{"compound": "Bi5SbSeTe8", "system": "2D sheet, uniaxial Δa/a0 = +1.5% at fixed transverse dimensions, with a the shortest lattice vector", "method": "PBE0@PBE", "calculated lowest direct bandgap [eV]": 2.010}
{"compound": "NaO3Br", "space_group": "P213, No. 198", "method": "PBE0@PBE", "calculated lowest direct bandgap [eV]": 6.934}
{"compound": "MgZn3O4", "space_group": "P3m1", "system": "-2.25% biaxial strain in the (10-10) plane", "method": "PBE0@PBE", "calculated lowest direct bandgap [eV]": 3.565, "expt.": "MgZn3O4 (alloy, P63mc): band gap 3.83 eV (film, optical absorption)"}
{"compound": "Ge2As2Te5", "space_group": "P-3m1, No. 164", "system": "under 1 GPa pressure", "method": "r²SCAN", "calculated lowest direct bandgap [eV]": 0.173}
{"compound": "ordered Zr0.5Ti0.5O2", "space_group": "P-4m2, No. 115", "method": "WC", "calculated lowest direct bandgap [eV]": 2.383, "expt.": "Zr0.5Ti0.5O2 (alloy, Pbcn): band gap 3.65 eV (diffuse reflectance at room temperature)"}
{"compound": "ordered In0.25Al0.75N", "space_group": "P3m1, No. 156", "system": "biaxial ε∥ = -1%, (0001) plane", "method": "HSE06@PBE", "calculated lowest direct bandgap [eV]": 2.515}
{"compound": "monoclinic HfO2", "method": "HSE03", "calculated lowest direct bandgap [eV]": 5.492, "expt.": "smallest direct gap 5.61 eV (monoclinic, powder, 300 K, diffuse reflectance)"}
{"compound": "Mg2Cd4Se3Te3", "space_group": "P3m1", "method": "HSE06", "calculated lowest direct bandgap [eV]": 1.358}
{"compound": "ordered ZnS0.5Se0.5", "space_group": "P-4m2, No. 115", "system": "biaxial ε∥ = +2%, (001) plane", "method": "HSE06@PBE", "calculated lowest direct bandgap [eV]": 2.404}
{"compound": "ordered GaSe0.75S0.25", "space_group": "P3m1, No. 156", "system": "biaxial ε∥ = -1%, (0001) plane", "method": "r2SCAN+D3(BJ)", "calculated lowest direct bandgap [eV]": 1.616}
{"compound": "Ga3In2P4As", "space_group": "Imm2, No. 44", "system": "biaxial ε∥ = +1.6%, (010) plane", "method": "PBE", "calculated lowest direct bandgap [eV]": 0.375}
{"compound": "Li6O2ClBr", "space_group": "P4/mmm, No. 123", "system": "biaxial ε∥ = -2%, (001) plane", "method": "HSE06@PBE", "calculated lowest direct bandgap [eV]": 6.141}